Computed values

Compound; Space group; Case; experiment; Theory; Remark; Result
MgHg2Zn2O5; No. 160; -; -; SevenNet-l3i5 (machine-learned potential); -; volume per atom 14.6 Å3/atom
B2AsSb; No. 160; +3% uniaxial strain along [1-100], other dimensions held; -; GW (G0W0@HSE06); -; calculated minimum direct band gap 1.913 eV
Ta4Rh4Ga2BiSb; No. 82; -; -; PET-MAD-S 1.6 (machine-learned potential); -; compression modulus 175 GPa
RbOsF6; No. 166; -; -; r2SCAN meta-GGA; -; E_f -2.42 eV atom⁻¹
NbMo4; No. 69; -; -; r2SCAN meta-GGA; -; "theoretical density 9.849 g/cm³; mean nearest-neighbour distance 2.732 Å; mean Nb–neighbor distance (8 nearest neighbors) 2.785 Å"
Ta2NbSi2C5; P3m1; -; -; DFT (PBEsol); -; calculated electronic band gap 0.00 eV
MoRu7; No. 35; -; -; PET-OMat-S (machine-learned potential); without LO-TO splitting; highest phonon wavenumber at q = 0 (without LO–TO splitting) 239 cm^-1
SrPtAs; No. 187; -; -; WC; doubtful: it includes the strain energy of another functional's geometry; relative energy vs. the P63/mmc polymorph -4.69 meV atom⁻¹
Hf8AlPb3; No. 89; -; -; DFT (PBEsol); -; "density of electronic states g(E) within roughly 0.4 eV on either side of the Fermi level 0.587 states/eV per atom; G_H 65.65 GPa; polycrystalline Young's modulus (Hill) 163.3 GPa; frequency of the highest optical mode at Γ in the computed cell 330.4 cm^-1; VRH Poisson's ratio 0.243; polycrystalline P-wave velocity 3.848 km/s"
Cs2CaGeCl6; Fm-3m; -; -; DFT (PBEsol); -; "orientationally averaged electronic relative permittivity ε_r,∞ 3.413; orientationally averaged refractive index in the long-wavelength limit 1.847; birefringence (n_e − n_o) 0.000"
Hg2Ge2P3Bi; No. 5; -; -; PBEsol+D3(BJ); -; volume per atom 24.0 Å3/atom
LaAlCN2O2; No. 156; -; -; r2SCAN meta-GGA; -; volume per atom 13.2 Å3/atom
Ag4Au2TaNbS8; No. 115; -; -; r2SCAN-L; -; "hole conductivity effective mass (directional harmonic mean) 0.736 m₀; formation energy referenced to the P-4m2 phases of Ag6TaNbS8 and Au6TaNbS8 0.235 meV atom⁻¹"
ordered MgSe0.5S0.5; No. 129; 4 + 4 superlattice; -; DD-RSH-CAM; -; calculated electronic band gap 3.32 eV
WTi2SiC4; No. 156; -; -; r2SCAN+SOC; -; density of electronic states g(E) within roughly 0.2 eV on either side of the Fermi level 0.276 states/eV per atom
TlInS; No. 63; -0.8% biaxial strain in the (001) plane; -; r2SCAN meta-GGA; -; "a-axis length 3.931 Å; unit cell dimension b 13.80 Å; unit-cell edge length c 6.208 Å; theoretical density 6.928 g/cm³; mean nearest-neighbour distance 2.761 Å; minimum distance from S to its nearest neighbors 2.590 Å"
Ga3In2As4Sb; No. 44; -; -; PET-OMat-S (machine-learned potential); -; min. optical phonon freq. at Γ (imag. as negative) 40.02 cm^-1
Nb4WC2N3; No. 187; -; -; DFT (PBEsol); without LO-TO splitting; highest phonon wavenumber at q = 0 (without LO–TO splitting) 725 cm^-1
SiSSe; C2/m; -3% biaxial strain in the (001) plane; -; vdW-DF3-opt1; doubtful: it relaxed to a cell whose proportions differ from the given one's by over 8%; calculated minimum direct band gap 2.088 eV
Fe2Co; No. 139; -; -; r2SCAN meta-GGA; -; magnetic moment 2.47 μB per atom
Cr5Al; No. 123; -; -; DFT-LDA; doubtful: it includes the strain energy of another functional's geometry; E_f 0.23 eV atom⁻¹
2H-AlN; -; -0.5% uniaxial strain along [0001]; unstrained AlN (P63mc): volume = 10.43 Å³/atom (diffraction); r2SCAN meta-GGA; -; volume per atom 10.4 Å3/atom
cubic perovskite BaSiO3; No. 221; -; BaSiO3 (P212121): formation enthalpy = -1610 kJ/mol; MS-PBEl; -; E_f -2.43 eV atom⁻¹
Hf2TiSb; No. 123; -; -; DFT (PBEsol); -; "polycrystalline P-wave velocity 4.247 km/s; transverse elastic wave velocity in the polycrystal 2.280 km/s; Debye temperature Θ_D from the average sound velocity 279.5 K"